DFT results

formula & symmetry & system & theory & result & experiment \\
\hline
LiNbO3-type ZnGeO3 & R3c & - & r2SCAN & theoretical lowest direct bandgap 2.45 eV & - \\
tetragonal KAgTe & P4/nmm & - & HSE06 & theoretical E_gap 1.67 eV & - \\
orthorhombic BiI3 & Pnma & - & HSE06 & theoretical E_gap 2.55 eV & BiI3 (trigonal layered, R-3): band gap = 1.73 eV (bulk) \\
cubic Mg3SnO & Pm-3m & - & r2SCAN with spin-orbit coupling & E_inv (r2SCAN, negative for inverted bands) -0.78 eV & - \\
tetragonal LiMgCdIn & I4/mmm & - & r2SCAN & hyperbolic bandwidth 0.00 eV; CIELAB chroma 6; perceptual lightness L* 94; color coordinate a* 0.00; yellowness (b*) 6; plasma energy (minimum over polarisation directions) 7.75 eV & - \\
tetragonal YRu2RhB & P4/mmm & - & PBEsol & volumetric mass density 9.41 g cm⁻³; density of states at the Fermi level 0.64 per eV per atom & - \\
orthorhombic Na2Au & Pnma & - & r2SCAN & ΔHf -0.24 eV atom⁻¹ & - \\
tetragonal GeSi3 & I-42d & - & r2SCAN & ΔHf 0.01 eV atom⁻¹ & - \\
trigonal Cs2ThCl6 & P-3m1 & - & r2SCAN+rVV10 & V/N 32.7 A^3/atom & volume = 33.68 Å³/atom (diffraction) \\
tetragonal SrTa2O2Cl8 & P4/nnc & - & r2SCAN+rVV10 & ΔHf -2.24 eV atom⁻¹ & - \\
Cd7In2Te10 & C2 & - & r2SCAN+rVV10 & conduction-band density of states effective mass 0.11 m_e; lightest principal electron mass 0.12 m_e; m*e along the heaviest axis 0.12 m_e; splitting between the lowest and next conduction bands at the conduction band minimum 0.78 eV; hole DOS mass 1.88 m_e; lowest hole effective mass in any crystal direction 0.77 m_e & - \\
hexagonal BiHf4Te3 & P-6m2 & - & rev-vdW-DF2 & ΔHf -0.52 eV atom⁻¹ & - \\
wurtzite MgS & P63mc & - & r2SCAN+rVV10, averaged at 300 K & average hole effective mass 1.27 m_e & - \\
tetragonal Zn5TeSe4 & I-4m2 & temperature: 600, bands: hse06, doping: 19 & r2SCAN's bands fitted to HSE06's (with spin-orbit coupling) & signed HSE06+SOC energy gap of the underlying bands (negative = overlap) 1.84 eV & - \\
tetragonal PdGa2Al3 & I4cm & - & r2SCAN & total magnetic moment per atom 0.00 Bohr magnetons per atom & - \\
cubic HfIr3B & Pm-3m & - & time-dependent r2SCAN & position of the main maximum of −Im(1/ε) in TD-DFT 26.2 eV & - \\
tetragonal CaGeSb2 & P4/mmm & - & r2SCAN, for the best-conducting or the mean polarisation & ħω_p of the lowest plasmon (most conductive polarisation or polarisation average) 14.88 eV & - \\
perovskite LaZrO2N & - & - & r2SCAN+rVV10 & total magnetic moment per atom 0.00 Bohr magnetons per atom & - \\
orthorhombic YNiSi2 & Cmcm & - & r2SCAN & mean absorption cross section per unit volume of a small sphere in water at wavelengths from 700 to 1350 nm 7.7 μm² per μm³; mean absorption cross section per unit volume of a small sphere in water at wavelengths from 400 to 700 nm 14.9 μm² per μm³ & - \\
trigonal NaZn2ScS4 & P-3m1 & - & HSE06 & theoretical lowest direct bandgap 3.44 eV & - \\
tetragonal MgIn2 & I4/mmm & - & PBEsol & volumetric mass density 5.96 g cm⁻³; density of states at the Fermi level 0.41 per eV per atom & - \\
trigonal Li2SeCl6 & P-31m & - & HSE06 & theoretical E_gap 3.61 eV & - \\
HfPtZn & Cmcm & - & r2SCAN & volumetric mass density 14.26 g cm⁻³; formation energy ΔEcp relative to the most competing phases -51 meV atom⁻¹; cohesive energy per atom 5.41 eV atom⁻¹; density of states at the Fermi level 0.40 per eV per atom & - \\
cubic TlRa2NbO6 & Fm-3m & temperature: 300, carriers: electrons, doping: 19 & AMSET in r2SCAN with spin-orbit coupling & AMSET-calculated electron mobility μe at room temperature 104 cm2/V·s; thermoelectric power from AMSET for 10¹⁹ electrons/cm³ at room temperature -193 μV/K & - \\